DFT results

PET-MAD (a learned potential that was trained on r2SCAN), at its own relaxed structure and not DFT's predicts that AuI [P4<sub>2</sub>/ncm, #138] has a cell volume per atom of 33 Å3/atom. Measurements on it find a volume of 32.48 Å³/atom (diffraction).
DFT (PBEsol) gives hardystonite (Ca<sub>2</sub>ZnSi<sub>2</sub>O<sub>7</sub>) a cell volume per atom of 13 Å3/atom. In experiments on it, the volume is 12.80 Å³/atom (diffraction).
PBE0 gives Tl<sub>2</sub>CeP<sub>2</sub>S<sub>7</sub> [P2<sub>1</sub>/c, #14] a cell volume per atom of 27 Å3/atom. When it is measured, the volume is 25.06 Å³/atom (175 K, diffraction).
rVV10 gives melilite-type Ca<sub>2</sub>MgSi<sub>2</sub>O<sub>7</sub> a cell volume per atom of 13 Å3/atom. As measured, it has a volume of 12.82 Å³/atom (348 K, diffraction).
BLYP predicts that MnP-type PdGe [Pnma] has a cell volume per atom of 18 Å3/atom. In the lab, it shows a volume of 15.75 Å³/atom (diffraction).
optB88-vdW predicts that Li<sub>2</sub>SiO<sub>3</sub> [Cmc2<sub>1</sub>, #36] has a cell volume per atom of 10 Å3/atom. As measured, it has a volume of 9.83 Å³/atom (298 K, diffraction).
revPBE gives jeppeite (K2Ti6O13) [C2/m] a cell volume per atom of 13 Å3/atom. As measured, K2Ti6O13 (C2/m) has a volume of 12.73 Å³/atom (diffraction).
AM05 predicts that Fe<sub>4</sub>O<sub>5</sub> [Cmcm, #63] has a cell volume per atom of 9 Å3/atom. Experiment gives it a volume of 9.94 Å³/atom (diffraction).
LAK predicts that scheelite ZrGeO<sub>4</sub> has a cell volume per atom of 11 Å3/atom. When ZrGeO4 (I41/a) is measured, the volume is 10.41 Å³/atom (diffraction).
DFT (PBEsol) predicts that PtAs2 [Pa-3] has a cell volume per atom of 18 Å3/atom. As measured, it has a volume of 17.71 Å³/atom (diffraction).
HSE06+D3 predicts that Cs2Hg6S7 [P42nm] has a cell volume per atom of 27 Å3/atom. In experiments on Cs2Hg6S7 (P42nm), the volume is 27.62 Å³/atom (215 K, diffraction).
PBE+D3 gives orthorhombic perovskite SrHfO<sub>3</sub> [Pnma, #62] a cell volume per atom of 14 Å3/atom.